Benchmark for Cu2CoSnS4 (I-42m)

Density
- calculated, DFT (r2SCAN): 4.63 g/cm³
- calculated, DFT-PBE: 4.556 g/cm³
- experiment: 4.577 g/cm³ (tetragonal, calculated from lattice parameters, X-ray)
- experiment: 4.56 g/cm³ (tetragonal, calculated from lattice parameters, X-ray)

Volume
- calculated, PBE+U: 20.15 Å³/atom
- calculated, AM05: 18.69 Å³/atom
- calculated, PBE0: 19.93 Å³/atom
- calculated, DFT (LDA): 17.92 Å³/atom
- calculated, optB88-vdW: 19.67 Å³/atom
- calculated, revPBE: 20.22 Å³/atom
- calculated, BLYP: 21.04 Å³/atom
- calculated, DFT (r2SCAN): 19.39 Å³/atom
- calculated, RPBE: 20.51 Å³/atom
- calculated, DFT-PBE: 19.66 Å³/atom
- calculated, B3LYP: 20.92 Å³/atom
- calculated, vdW-DF-cx: 18.9 Å³/atom
- calculated, hybrid DFT (HSE06): 19.97 Å³/atom
- calculated, DFT-PBEsol: 18.58 Å³/atom
- experiment: 19.63 Å³/atom (diffraction)

Debye temperature
- calculated, DFT (r2SCAN): 329 K
- experiment: 276.4 K (stannite, ceramic, 97% dense, 300 K, from elastic constants, ultrasonic)

Transverse speed of sound
- calculated, DFT (r2SCAN): 2.65 km/s
- experiment: 2.289 km/s (stannite, ceramic, 97% dense, 300 K, ultrasonic)

Lattice thermal conductivity at 300 K
- calculated, DFT (r2SCAN): 10 W/(m K)
- experiment: 4.2 W/(m K) (thermal conductivity, polycrystal, 97% dense, 298 K, laser flash with Dulong-Petit heat capacity)

Mean speed of sound
- calculated, DFT (r2SCAN): 2.97 km/s
- experiment: 2.562 km/s (polycrystal, 97% dense, ultrasonic)

Lattice constant a
- calculated, BLYP: 5.533 Å
- calculated, DFT (r2SCAN): 5.376 Å
- calculated, DFT-PBE: 5.416 Å
- calculated, hybrid DFT (HSE06): 5.418 Å
- calculated, r2SCANh: 5.385 Å
- calculated, MS2: 5.406 Å
- calculated, r2SCAN+D3: 5.345 Å
- calculated, DFT-PBEsol: 5.325 Å
- calculated, LAK: 5.476 Å
- calculated, PBE0: 5.415 Å
- calculated, DFT (LDA): 5.262 Å
- calculated, r2SCAN+D4: 5.353 Å
- calculated, OFR2: 5.348 Å
- calculated, RPBE: 5.487 Å
- experiment: 5.399 Å (tetragonal)
- experiment: 5.4 Å (stannite, powder XRD)

Lattice constant c
- calculated, hybrid DFT (HSE06): 10.88 Å
- calculated, DFT (LDA): 10.35 Å
- calculated, LAK: 10.95 Å
- calculated, BLYP: 11 Å
- calculated, r2SCAN+D3: 10.65 Å
- calculated, RPBE: 10.9 Å
- calculated, DFT (r2SCAN): 10.72 Å
- calculated, DFT-PBE: 10.73 Å
- calculated, B3LYP: 11.07 Å
- calculated, PBE0: 10.88 Å
- calculated, AM05: 10.55 Å
- calculated, HSEsol: 10.72 Å
- calculated, PBE+U: 10.86 Å
- calculated, BEEF-vdW: 10.87 Å
- experiment: 10.805 Å (stannite, 300 K)
- experiment: 10.789 Å (X-ray powder diffraction)
- experiment: 10.818 Å (tetragonal)
- experiment: 10.796 Å (stannite, powder XRD)

Longitudinal speed of sound
- calculated, DFT (r2SCAN): 5.12 km/s
- experiment: 4.398 km/s (stannite, ceramic, 97% dense, 300 K, ultrasonic)

Poisson's ratio
- calculated, DFT (r2SCAN): 0.32
- experiment: 0.31 (stannite, ceramic, 300 K, ultrasonic)